Calculated properties

[WC] C1 N4 Ti3 V2 (space group R-3m, no. 166): density of states within about 0.2 eV of the Fermi energy = 0.479 states/eV per atom
[DFT-r2SCAN] C2 Si1 W1 (space group P3m1, no. 156): density of states within about 0.2 eV of the Fermi energy = 0.371 states/eV per atom
[rev-vdW-DF2] Al1 Au1 H4 (space group Cmmm, no. 65): density of states within about 0.2 eV of the Fermi energy = 0.022 states/eV per atom
[DFT-PBE] Co4 Nb1 W1 (space group F-43m, no. 216): density of states within about 0.2 eV of the Fermi energy = 1.671 states/eV per atom, spin polarization near the Fermi level = -8.06 %, maximum local spin moment = 0.202 μ_B
[PBE+SOC] copper (Cu): density of states within about 0.2 eV of the Fermi energy = 0.312 states/eV per atom, mean magnitude of the group velocity on the Fermi surface = 10.75 10⁵ m/s
[r2SCAN+D3(BJ)] AlSb (space group Cmcm): density of states within about 0.2 eV of the Fermi energy = 0.362 states/eV per atom
[DFT-r2SCAN] B2 Co1 Fe2 Mn1 (space group Cm, no. 8), biaxial ε_∥ = +0.8%, (001) plane: density of states within about 0.2 eV of the Fermi energy = 0.494 states/eV per atom, spin polarization near the Fermi level = -52.39 %, maximum local spin moment = 2.825 μ_B
[WC] H1 Sb1 Te3 (space group R-3, no. 148): density of states within about 0.2 eV of the Fermi energy = 0.484 states/eV per atom
[DFT-r2SCAN] Hf1 Mo1 N2 (space group P-6m2, no. 187): density of states within about 0.2 eV of the Fermi energy = 0.242 states/eV per atom, mean magnitude of the group velocity on the Fermi surface = 2.270 10⁵ m/s
[DFT-PBEsol] HfTaSe4, sheet: density of states within about 0.2 eV of the Fermi energy = 0.358 states/eV per atom
[LDA (VWN)] lanthanum dialuminide (LaAl2) (space group Fd-3m, no. 227), fixed EuAl2 cell: density of states within about 0.2 eV of the Fermi energy = 0.627 states/eV per atom
[PW91] Co3 Ge1 Pd1 Si3 (space group R3, no. 146): density of states within about 0.2 eV of the Fermi energy = 0.443 states/eV per atom
[DFT-PBE] Ca2N (space group R-3m), at 4.5 GPa: density of states within about 0.2 eV of the Fermi energy = 0.330 states/eV per atom, mean magnitude of the group velocity on the Fermi surface = 4.187 10⁵ m/s, directionally averaged bare plasma frequency = 2.672 eV, intraband plasma frequency ω_p (E ∥ ab) = 3.171 eV, free-carrier plasma energy in the c direction = 1.146 eV, mean ρ_0 × λ over crystal directions = 29.19 10⁻¹⁶ Ω m² [measured: Ca2N (R-3m) at ambient pressure: plasma energy = 2.78 eV (Drude-Lorentz fit to reflectivity)]
[revTPSS] S1 Se1 Sn1 (space group R3m, no. 160): density of states within about 0.2 eV of the Fermi energy = 0.312 states/eV per atom, mean magnitude of the group velocity on the Fermi surface = 5.604 10⁵ m/s
[DFT-PBE] AuGa3 (space group Amm2), +3% biaxial strain in the (001) plane: density of states within about 0.2 eV of the Fermi energy = 0.368 states/eV per atom
[DFT-r2SCAN] Al6 Co2 Pt1 (space group P4/mmm, no. 123), pressure: 4 GPa: density of states within about 0.2 eV of the Fermi energy = 0.448 states/eV per atom
[DFT-r2SCAN] Fe1 O6 Ru1 Sc2 (space group Pmm2, no. 25) (remark: doubtful): density of states within about 0.2 eV of the Fermi energy = 0.336 states/eV per atom, spin polarization near the Fermi level = -71.04 %, maximum local spin moment = 3.720 μ_B
[DFT-PBE] Bh-ordered CoPt: density of states within about 0.2 eV of the Fermi energy = 1.014 states/eV per atom, mean magnitude of the group velocity on the Fermi surface = 3.583 10⁵ m/s, spin polarization near the Fermi level = -66.29 %, maximum local spin moment = 1.919 μ_B [measured: CoPt (P4/mmm): ordered moment = 1.7 μB (for Co, on a powder)]
[DFT (LDA)] PtCu2 (space group C2/m), +3% biaxial strain in the (001) plane: density of states within about 0.2 eV of the Fermi energy = 0.406 states/eV per atom, strain energy E_s = 20.31 meV atom⁻¹, mean in-plane stress (negative in compression) = 8.597 GPa
[DFT-r2SCAN] Al3 As1 P3 Sb1 (space group Pmm2, no. 25): density of states within about 0.2 eV of the Fermi energy = 0.188 states/eV per atom
[DFT-r2SCAN] Ca7La (space group P-6m2), -3% biaxial strain in the (0001) plane, other dimensions held: density of states within about 0.2 eV of the Fermi energy = 1.354 states/eV per atom, strain energy E_s = 12.65 meV atom⁻¹, mean in-plane stress (negative in compression) = -1.631 GPa
[DFT-PBEsol] NaCr2S4 (space group P2/m): density of states within about 0.2 eV of the Fermi energy = 0.726 states/eV per atom, spin polarization near the Fermi level = 97.81 %, maximum local spin moment = 2.405 μ_B
[DFT-PBE] Bi1 Ga2 In2 P3 (space group Cm, no. 8) (remark: doubtful): density of states within about 0.2 eV of the Fermi energy = 0.097 states/eV per atom
[DFT-r2SCAN] Cu5 Ir1 Mo1 Ti3 (space group Amm2, no. 38), pressure: 8 GPa: density of states within about 0.2 eV of the Fermi energy = 0.654 states/eV per atom
[MS2] Re1 S2 Se2 W1 (space group P-6m2, no. 187): density of states within about 0.2 eV of the Fermi energy = 0.450 states/eV per atom
[DFT-PBE] Ba1 Cd4 La1 (space group F-43m, no. 216): density of states within about 0.2 eV of the Fermi energy = 0.692 states/eV per atom
[DFT (LDA)] Ge1 Mo1 Si3 Ti3 (space group Pmm2, no. 25), biaxial ε_∥ = +1.6%, (100) plane: density of states within about 0.2 eV of the Fermi energy = 0.629 states/eV per atom
[PBE+D3(BJ)] Nb1 Ta2 Te6 (space group Cm, no. 8): density of states within about 0.2 eV of the Fermi energy = 0.383 states/eV per atom
[DFT-r2SCAN] Ni1 Se2 Zn1 (space group R-3m, no. 166), -2.4% equibiaxial strain in (0001), other strain components zero: density of states within about 0.2 eV of the Fermi energy = 0.596 states/eV per atom, mean magnitude of the group velocity on the Fermi surface = 5.119 10⁵ m/s, strain energy E_s = 14.11 meV atom⁻¹, mean in-plane stress (negative in compression) = -5.926 GPa
[DFT-PBE] Ti2CSn MAX phase (space group P63/mmc): density of states within about 0.2 eV of the Fermi energy = 0.446 states/eV per atom
[DFT-PBE] Al1 As1 Cd3 Ni3 (space group Pmm2, no. 25): density of states within about 0.2 eV of the Fermi energy = 0.375 states/eV per atom
[revPBE] FePdPtNi (space group Pmmm): density of states within about 0.2 eV of the Fermi energy = 0.823 states/eV per atom, mean magnitude of the group velocity on the Fermi surface = 3.238 10⁵ m/s, spin polarization near the Fermi level = -54.50 %, maximum local spin moment = 3.196 μ_B